When Lu2RhNi (P4/mmm) is calculated with PBEsol+DMFT, the maximum long-time d-shell magnetic moment in the paramagnetic phase is 0.061 μ_B, the largest instantaneous d-shell magnetic moment is 1.193 μ_B and the quasiparticle mass enhancement 1/Z is 1.120.

We ran HISS on Pd2RhAl (P4/mmm) and found that its cell volume per atom is 14.1 Å^3/atom.

When Ba2SSe (R-3m) (-2.4% uniaxial strain along [0001]) is calculated with r²SCAN, the E(ε) − E(0) is 2.931 meV/atom and the stress along the uniaxial loading direction (positive for tension) is -1.051 GPa.

We ran PBEsol on MnCo5 (P-62m) (remark: doubtful) and found that its single-crystal elastic constant C13 is 100.7 GPa, its single-crystal elastic constant C33 is 471.9 GPa, its single-crystal elastic constant C44 is 118.4 GPa, its largest on-site spin moment is 1.961 μ_B, its Poisson's ratio (Hill) is 0.241 and its aggregate compressional wave velocity V_P is 6.515 km s⁻¹.

We ran rSCAN on MgAl2B6 (P6/mmm) and found that its cell volume per atom is 8.6 Å^3/atom.

We ran HSE06 on In5AlAs6 (P-4m2) and found that its calculated band-gap energy is 0.71 eV.

We ran HSE03 on TaAu2Ga (Cmmm) and found that its mean density of states in a window of roughly ±0.4 eV centred on E_F is 0.390 states/eV per atom.

Experiment gives unstrained NiSnF6 (R-3) a volume of 13.18 Å³/atom (diffraction). We ran PBEsol on NiSnF6 (R-3) (-3% uniaxial strain along [0001]) and found that its cell volume per atom is 13.1 Å^3/atom.

When In2TaAsO8 (Cmmm) is calculated with SevenNet-l3i5 (machine-learned potential), the K_0 is 171 GPa.

We ran HSE06 on Tl2HSCl (P4mm) and found that its formation energy per atom is -0.54 eV per atom.

We ran MACE-MPA-0 (machine-learned potential) on Zr4AgIn (P2/m) and found that its cell volume per atom is 22.0 Å^3/atom.

When SrCaS4 (P2/c) is calculated with SOGGA, the formation energy per atom is -1.36 eV per atom.